- rock-salt indium mononitride: DFT-r2SCAN mean atomic volume 13 Å^3/atom; vs experiment: InN (P63mc): volume = 15.39 Å³/atom (diffraction)
- beta-InSe (space group P63/mmc): PBEsol+D3 mean atomic volume 28 Å^3/atom
- CaVS3 (space group P4mm), spins ferromagnetic: DFT-PBE net magnetic moment μ 0.2 μB/atom
- Ti3W3Al2C4 (space group P3m1): optB86b-vdW average DOS within approximately ±0.4 eV of the Fermi level 0.387 states/eV per atom
- TaNbCo4 (space group P-6m2), +2.4% biaxial strain in the (0001) plane: DFT-PBE net magnetic moment μ 0.3 μB/atom
- cubic perovskite lead metastannate (space group Pm-3m, No. 221), at 5 GPa: rVV10 computed VBM–CBM gap 1.3 eV; vs experiment: PbSnO3 (Fd-3m) at ambient pressure: band gap = 2.8 eV (powder, UV-vis diffuse reflectance)
- hexagonal CsMgCl3 (space group P63/mmc), +1% biaxial strain in the (0001) plane: DFT-PBE computed lowest direct band-gap energy E_dir 5.056 eV; vs experiment: unstrained CsMgCl3 (P63/mmc): band gap = 8.5 eV
- Ga5AlAs6 (space group P3m1): rev-vdW-DF2 computed lowest direct band-gap energy E_dir 0.331 eV
- SnGe2Te3 (space group P4/mmm, No. 123): DFT-PBEsol mean atomic volume 28 Å^3/atom
- dipotassium hexabromorhenate (space group Fm-3m, No. 225), on the lattice of K2ReCl6: DFT-PBE Hill-averaged Poisson ratio 0.333, polycrystalline P-wave velocity 3.115 km/s, polycrystalline transverse sound velocity 1.559 km/s, Debye temperature ΘD from the average sound velocity 170.8 K
- In4SbAs3 (space group P-43m, No. 215), +3% biaxial strain in the (001) plane: LAK mean atomic volume 33 Å^3/atom
- sodium metaniobate (space group R3c, No. 161), +1.5% uniaxial strain along [0001], other dimensions held: GLLB-SC computed lowest direct band-gap energy E_dir 5.200 eV; vs experiment: unstrained NaNbO3 (Pbcm): smallest direct gap = 4.45 eV (295 K, spectroscopic ellipsometry)
- RuCo2NiSi8 (space group P2/m, No. 10), -3.6% biaxial strain in the (100) plane, other dimensions held: DFT-r2SCAN average DOS within approximately ±0.4 eV of the Fermi level 0.299 states/eV per atom
- nickel monoboride (space group Pm-3m, No. 221): DFT-PBEsol (remark: without LO-TO splitting) ω_max(Γ) 341 cm⁻¹
- cubic strontium difluoride (space group Fm-3m, No. 225): DFT-PBEsol unit-cell parameter a 5.767 Å, crystallographic density Dx 4.349 g/cm³, nearest-neighbor distance averaged over all atoms 2.497 Å, shortest F–X distance (X in the first shell) 2.497 Å, maximum first-shell F–neighbour separation r_max 2.497 Å; vs experiment: a = 5.8 Å, density = 4.24 g/cm³ (293 K)
- AlInGa6As8 (space group I-42m), -1% uniaxial strain along [100]: DFT (LDA) c-axis length 22.76 Å, crystallographic density Dx 5.308 g/cm³, nearest-neighbor distance averaged over all atoms 2.442 Å, shortest Al–X distance (X in the first shell) 2.433 Å, maximum first-shell Al–neighbour separation r_max 2.433 Å, average transverse strain 0.328 %
- LaYSc2O6 (space group P-3m1, No. 164): RPBE (remark: doubtful: it includes the strain energy of another functional's geometry) formation enthalpy -3.4 eV per atom
- RbLaSn2O6 (space group P4/mmm, No. 123): DFT-PBEsol mean atomic volume 14 Å^3/atom
- Ge4ScBi3Te10 (space group Pm, No. 6): DFT-PBEsol direction-averaged hole mass mh (harmonic mean) 0.154 m_e
- TaNbW2 (space group P2/m, No. 10), +3% uniaxial strain along [010]: MACE-MPA-0 (machine-learned potential) mean atomic volume 17 Å^3/atom
- VNiZn (space group Imm2, No. 44), on the lattice of VNiAg: DFT-PBEsol (remark: doubtful) net magnetic moment μ 0.1 μB/atom
- Cr2Tl (space group I4/mmm, No. 139): DFT-r2SCAN mean atomic volume 15 Å^3/atom
- HfZr2TiSi4 (space group Pm, No. 6): rVV10 average DOS within approximately ±0.2 eV of the Fermi level 0.281 states/eV per atom
- Ag9Au5 (space group P3m1, No. 156): PET-OMAD-S (machine-learned potential) formation enthalpy 0.0 eV per atom